Computed values

B3LYP predicts that livingstonite (HgSb<sub>4</sub>S<sub>8</sub>) (remark: it relaxed far from the starting structure) has a theoretical bandgap energy of 3.08 eV. Experiment gives it a band gap of 1.6 eV (295 K, p-type). r²SCAN, corrected for spin-orbit coupling gives Ba<sub>3</sub>Ta<sub>2</sub>Se<sub>9</sub> in P2<sub>1</sub>/c a theoretical bandgap energy of 1.58 eV. Measurements on it find a band gap of 1.6 eV (monoclinic Ba3TM2Se9 type, powder, 298 K, UV-vis diffuse reflectance).